Simulation summary

* MnNiP2S6 in C2, sheet, 2 layers: rev-vdW-DF2 maximum site-projected spin moment 4.241 Bohr magnetons
* manganese(II) titanate-II: GGA-PBEsol maximum site-projected spin moment 4.153 Bohr magnetons; vs measured: ordered moment = 3.9 μB (for Mn, at 2 K, by neutron diffraction)